Calculated properties

At the DFT-HSE06 level, KSnH (Ama2) (remark: without LO-TO splitting) shows a maximum zone-center phonon frequency (no LO-TO splitting) of 1539 cm-1. According to DFT-r2SCAN, HfCu3S4 (P-43m) (remark: without LO-TO splitting) has a maximum zone-center phonon frequency (no LO-TO splitting) of 386 cm-1. According to DFT-PBEsol, KLaTi2O6 (Imm2) (remark: without LO-TO splitting) has a maximum zone-center phonon frequency (no LO-TO splitting) of 803 cm-1. As measured, InN (F-43m) has a highest zone-centre phonon of 457 cm⁻¹ (film, Raman scattering). At the DFT-r2SCAN level, zinc-blende InN (biaxial ε∥ = -0.8%, (001) plane) (remark: without LO-TO splitting) shows a maximum zone-center phonon frequency (no LO-TO splitting) of 467 cm-1. At the vdW-DF2 level, In4P2AsSb (P3m1) (remark: without LO-TO splitting) shows a maximum zone-center phonon frequency (no LO-TO splitting) of 270 cm-1. According to PET-OMat-S+D3(BJ) (machine-learned potential), HfZrSnSe6 (P312) (biaxial ε∥ = -0.5%, (0001) plane) (remark: without LO-TO splitting) has a maximum zone-center phonon frequency (no LO-TO splitting) of 238 cm-1. Experiment gives unstrained HfO2 (P21/c) a highest zone-centre phonon of 773 cm⁻¹ (Raman scattering). At the DFT-r2SCAN level, rutile HfO2 (P4_2/mnm) (biaxial ε∥ = -2%, (001) plane) (remark: without LO-TO splitting) shows a maximum zone-center phonon frequency (no LO-TO splitting) of 851 cm-1. According to DFT-PBEsol, TaMoC2 (P-6) (remark: without LO-TO splitting) has a maximum zone-center phonon frequency (no LO-TO splitting) of 780 cm-1. According to PET-OMAD-S (machine-learned potential), Sc4AlN5 (Immm) (remark: without LO-TO splitting) has a maximum zone-center phonon frequency (no LO-TO splitting) of 696 cm-1. At the SevenNet-l3i5 (machine-learned potential) level, SrCuIn2Ge (I4mm) (remark: without LO-TO splitting) shows a maximum zone-center phonon frequency (no LO-TO splitting) of 221 cm-1. At the rVV10 level, GaSeF (R3m) (under 6 GPa pressure) (remark: without LO-TO splitting) shows a maximum zone-center phonon frequency (no LO-TO splitting) of 575 cm-1. According to Stillinger-Weber (force field), Cd3Hg2Se5 (R3m) (remark: without LO-TO splitting) has a maximum zone-center phonon frequency (no LO-TO splitting) of 254 cm-1. According to HSEsol, hcp Hf (P6_3/mmc) (biaxial ε∥ = +1%, (10-10) plane) (remark: without LO-TO splitting) has a maximum zone-center phonon frequency (no LO-TO splitting) of 96 cm-1. Measurements on unstrained TaNO (P21/c) find a highest zone-centre phonon of 835 cm⁻¹ (powder, Raman at ambient conditions). At the DFT-r2SCAN level, gamma-TaNO (biaxial ε∥ = -1.6%, (001) plane) (remark: without LO-TO splitting) shows a maximum zone-center phonon frequency (no LO-TO splitting) of 1002 cm-1. According to DFT-HSE06, Na2Pd3O4 (Immm) (-1% uniaxial deformation along [001]) (remark: without LO-TO splitting) has a maximum zone-center phonon frequency (no LO-TO splitting) of 614 cm-1. At the DFT-HSE06 level, Ca2BiSbO6 (C2/m) (remark: without LO-TO splitting) shows a maximum zone-center phonon frequency (no LO-TO splitting) of 701 cm-1. According to DFT-r2SCAN, B2AsSb (P-4m2) (remark: without LO-TO splitting) has a maximum zone-center phonon frequency (no LO-TO splitting) of 680 cm-1. At the DFT-PBEsol level, Ca2SrCl6 (P-62m) (remark: without LO-TO splitting) shows a maximum zone-center phonon frequency (no LO-TO splitting) of 246 cm-1. According to DFT-PBEsol, Ta3NbRh4In2 (Amm2) (remark: without LO-TO splitting) has a maximum zone-center phonon frequency (no LO-TO splitting) of 241 cm-1. According to DFT-PBEsol, LiSr2AgO4 (P4/mmm) (remark: without LO-TO splitting) has a maximum zone-center phonon frequency (no LO-TO splitting) of 581 cm-1. At the DFT-PBEsol level, NaGaSe2 (I-42d) (remark: without LO-TO splitting) shows a maximum zone-center phonon frequency (no LO-TO splitting) of 254 cm-1. According to PET-OMat-S (machine-learned potential), MnSn (P213) (remark: without LO-TO splitting) has a maximum zone-center phonon frequency (no LO-TO splitting) of 214 cm-1. At the DFT-r2SCAN level, Sc2Te3 (P21/m) (remark: without LO-TO splitting) shows a maximum zone-center phonon frequency (no LO-TO splitting) of 267 cm-1. According to PET-MAD-S 1.6+D3(BJ) (machine-learned potential), LaHTeSe (Pm) (remark: without LO-TO splitting) has a maximum zone-center phonon frequency (no LO-TO splitting) of 2354 cm-1.